[revPBE] ε-titanium hydride in I4/mmm: calculated band gap = 0.00 eV [measured: TiH2 (Fm-3m): band gap 0 eV (metallic, no gap)]
[HSE06@PBE] Li8SnO6 in R-3, +2% biaxial strain in the (10-10) plane: calculated E_g (direct) = 5.583 eV